| formula | space group | case | theory | remark | result | lab value |
|---|---|---|---|---|---|---|
| Ni2PdPtO6 | R3 | - | r2SCAN+U | - | net moment 0.00 μB/atom | - |
| BaCuScS3 | Cmcm | - | AMSET without the carriers' screening of phonons (r2SCAN's bands fitted to HSE06's, with spin-orbit coupling) | - | mobility of holes at 600 K by AMSET 7 cm²/(V s); peak power factor with holes at 600 K by AMSET 5.4 μW/(cm K²); Seebeck coefficient with 10¹⁹ holes per cm³ at 600 K by AMSET 384 μV/K; peak figure of merit with holes at 600 K for an assumed lattice 0.24; mobility of holes at 600 K by AMSET along the second-best axis 6 cm²/(V s); rate at which polar phonons scatter holes in the pure crystal at 600 K 297.1 per ps | - |
| CoFe2 | C2/m, #12 | - | r2SCAN | - | largest atomic moment 3.00 μB; magnetisation 2.49 T; size of the spin polarisation at Fermi level 16 %; lead of parallel spins over the best other order 173 meV per magnetic atom | CoFe2 (phase not stated): saturation magnetisation 2.43 T (298 K, saturation induction, approximate composition) |
| Al5GaTiSc | P4/mmm, #123 | - | r2SCAN | - | energy of formation -0.45 eV/atom | - |
| Ti2GaN | P63/mmc | (10-10) surface | r2SCAN | - | work function 3.88 eV | - |
| (010)-oriented NbMnLaSrO6 surface | Pc, #7 | - | r2SCAN+U | - | surface energy 1.07 J/m2 | - |
| MgRb2GeTe4 | C2/c, #15 | - | r2SCAN+rVV10 | - | net moment 0.00 μB/atom | - |
| Be5LiNOF12 | P1, #1 | - | BSE on r2SCAN | - | linear dichroism of the N K edge 26.11 Mb; depth of the N K edge's first peak under the conduction band by the Bethe-Salpeter equation 9.4 eV | - |
| MnP-type PtGe | - | - | r2SCAN | - | energy of formation -0.48 eV/atom | formation enthalpy -91 kJ/mol, or -0.47 eV per atom (by direct synthesis calorimetry) |
| ErHf3Ru4 | Im-3m | (321) surface | r2SCAN | - | surface energy 2.54 J/m2 | - |
| (111)-oriented AgGeSbS3 surface | P2_1/c, #14 | - | r2SCAN | - | surface energy 0.16 J/m2 | - |
| W8CuAl5 | P4/mmm | - | Meep, on r2SCAN | - | wire-grid extinction ratio at 365 nm 44.8 dB; wire-grid transmittance at 365 nm 61 % | - |
| Cs2SnI6 | Fm-3m | carriers: holes | HSE06 | - | least vertical distance from the holes' band to the next, near its edge, in HSE06 0.00 eV | - |
| In3AgCu2Mg8 | P4/mmm, #123 | - | r2SCAN | - | bulk modulus 54 GPa | - |
| LiAlSb4O8 | P-4b2 | - | r2SCAN | - | shear modulus 21 GPa; Young's modulus 56 GPa | - |
| ZnCdGe2P4 | I-4, #82 | - | r2SCAN | - | shear modulus 46 GPa; Young's modulus 115 GPa | - |
| BiNa2SbSe4 | P2_1/m, #11 | - | r2SCAN | without LO-TO splitting | top optical phonon 188 cm-1 | - |
| CuAu-ordered GaAlAs2 | P-4m2 | - | r2SCAN | - | density 4.48 g/cm³; energy above competing phases 4 meV/atom; cohesive energy 3.58 eV/atom | - |
| PtSnSe | P213 | - | r2SCAN+rVV10 | - | net moment 0.00 μB/atom | - |
| (101)-oriented Be2Si2C3 surface | I-4m2, #119 | - | r2SCAN | - | surface energy 2.28 J/m2 | - |
| (10-12)-oriented Mo2GeAs surface | P-6m2, #187 | - | r2SCAN | - | surface energy 1.87 J/m2 | - |
| Ru2Y | Fd-3m, #227 | - | r2SCAN, from the Fermi surface | - | mean plasma frequency 3.88 eV | - |
| (11-20)-oriented Mo3WAs8Te8 surface | P3m1, #156 | - | r2SCAN+rVV10 | perhaps lowered by a distortion | surface energy 0.96 J/m2 | - |
| LaNa6Sb3 | R-3m, #166 | - | HSE06 | - | calculated band gap 1.06 eV | - |
| Zn15CdCu20Mg3Ca | R3m, #160 | - | r2SCAN | - | net moment 0.00 μB/atom | - |
| BeCl2 | Pa-3, #205 | - | PBE0 | - | energy of formation -1.54 eV/atom | BeCl2 (phase not stated): formation enthalpy -496 kJ/mol (298 K) |
| BeZr6Cl12 | P-1 | - | HSE06 | - | calculated band gap 1.69 eV | - |
| NbAlSr2O6 | Fm-3m, #225 | - | HSE06 | - | calculated least direct gap 4.52 eV | - |
| SnZn2SiAs4 | I-4, #82 | - | r2SCAN | - | net moment 0.00 μB/atom | - |
| Y2Ti2O7 | P21 | - | Meep, on r2SCAN with the gap of HSE06 | - | wire-grid extinction ratio at 193 nm 39.0 dB; wire-grid transmittance at 193 nm 25 % | - |
| PdHo2BaO5 | Pnma, #62 | - | r2SCAN | - | bulk modulus 125 GPa | - |
| CoScB4 | Cmmm, #65 | - | r2SCAN | - | density 4.76 g/cm³; energy above competing phases -38 meV/atom; cohesive energy 6.24 eV/atom; states at Fermi level 0.26 per eV per atom | - |